compound, space group, case, method, volume [Å³ per atom], lab value
EuBrI, Pnma, -, PBE+U, 34, "volume = 32.41 Å³/atom (293 K, diffraction)"
YPaO4, I41/amd, +3% biaxial strain in the (001) plane, MACE-MPA-0+D3(BJ) (machine-learned potential), 14, -
Ga5AlN6, P3m1, -2.4% equibiaxial strain in (0001), GFN1-xTB (tight binding), 12, -
K5NaSe3, P-62m, -, PET-MAD-S 1.6 (machine-learned potential), 35, -
Ba2LaTaO6, R-3, +2% biaxial strain in the (0001) plane, GGA-PBEsol, 16, -
SnGe7, P-43m, -, GGA-PBEsol, 24, -
In2GaAsSb2, Imm2, +2.4% equibiaxial strain in (010), PET-OMat-S (machine-learned potential), 33, -
ordered Ga0.5Al0.5As, P3m1, -, PET-OMat-S (machine-learned potential), 24, -